Y3LuO6 (R3) (+3.6% biaxial strain in the (0001) plane) was studied in PBE, where its volume per atom equals 15.1 Å^3/atom.
Cl2LiNa (P4/mmm, #123) was studied in PET-OMat-S (machine-learned potential), where its bulk modulus K equals 27 GPa.
Within PBE, AlGaN2 (P3m1, #156) is found to have an enthalpy of formation of -0.91 eV atom⁻¹.
Within HSE06@PBE, WMoO6 (P4cc) (at 5 GPa) is found to have a calculated smallest valence-to-conduction band gap at the same k-point of 2.562 eV.
Within PET-OMAD-S (machine-learned potential), AgBiO4Zn2 (Pmc2_1, #26) (+3% equibiaxial strain in (001)) is found to have a volume per atom of 14.0 Å^3/atom.
CoNiO2 (C2/m, #12) was studied in PBEsol, where its density equals 7.026 g/cm^3, its ⟨dNN⟩ equals 2.058 Å, its a equals 5.167 Å, its lattice constant b equals 2.823 Å, its lattice constant c equals 5.112 Å and its β (conventional cell) equals 108.5 deg.
Al2FeGa (P4_2/mnm, #136) was studied in PBE, where its calculated Eg sampled on the k-grid (possibly larger than the full-zone gap, set to 0 when less than 0.1 eV) equals 0.49 eV.
Within MACE-MPA-0 (machine-learned potential), TiO2 (titanium(IV) oxide) (P3_121, #152) ([0001] axis strained by +1.5%, remaining dimensions unchanged) is found to have an energy relative to the unstrained structure of 0.815 meV atom⁻¹ and a stress along the uniaxial loading direction (positive for tension) of 0.886 GPa.
Within MACE-MPA-0 (machine-learned potential), CuNiPt (F-43m, #216) is found to have a lowest optical-branch frequency at the BZ center (negative for an imaginary mode) of 135.1 cm⁻¹.
Within PBEsol, CFe4PbTi2 (R-3m, #166) is found to have an enthalpy of formation of 0.25 eV atom⁻¹.
Within HSE06@PBE, MgO2Zn (R3m, #160) (uniaxial strain ∥ [11-20]: -1.2%) is found to have a calculated band-gap energy of 3.32 eV. In the lab, Mg0.5Zn0.5O (alloy) shows a band gap of 4.5 eV (film, metastable solid solution).
C (Fd-3m) (at 1.5 GPa) was studied in r²SCAN+rVV10, where its Poisson's ratio (Voigt–Reuss–Hill average) equals 0.075, its longitudinal wave velocity of the polycrystalline aggregate equals 18.37 km s⁻¹, its vt (polycrystal) equals 12.46 km s⁻¹ and its Debye characteristic temperature from elastic data equals 2275 K. In the lab, C (Fd-3m) at ambient pressure shows a transverse speed of sound of 12.35 km/s (295 K, Voigt-Reuss-Hill average of measured elastic constants). In the lab, C (diamond, Fd-3m) at ambient pressure shows a Poisson's ratio of 0.07 (CVD), a longitudinal speed of sound of 18000 m/s (average value) and a Debye temperature of 1860 K (approximate value).
Nb2Ru9Ta (P-3m1, #164) (-0.8% equibiaxial strain in (10-10)) was studied in PBEsol, where its calculated band-gap energy equals 0.00 eV.
Within PET-OMat-S (machine-learned potential), AlGa3N4 (Cm, #8) ((001) in-plane biaxial strain of +2%, no out-of-plane cell relaxation) is found to have an energy relative to the unstrained structure of 11.61 meV atom⁻¹ and an average of the two in-plane principal stresses (tension taken as positive) of 7.777 GPa.
Within PBEsol, RbAlO2 (rubidium aluminate) (Fd-3m, #227) (+2.4% equibiaxial strain in (001)) is found to have a density of 3.637 g/cm^3, a ⟨dNN⟩ of 2.128 Å, a d_min(Rb–first shell) of 3.259 Å, a longest Rb–neighbour distance in the first coordination sphere of 3.501 Å and a (001) out-of-plane strain of -3.334 %.
Al2B3GaN6 (P3m1, #156) was studied in mBJ, where its hole conductivity effective mass (directional harmonic mean) equals 0.790 m0.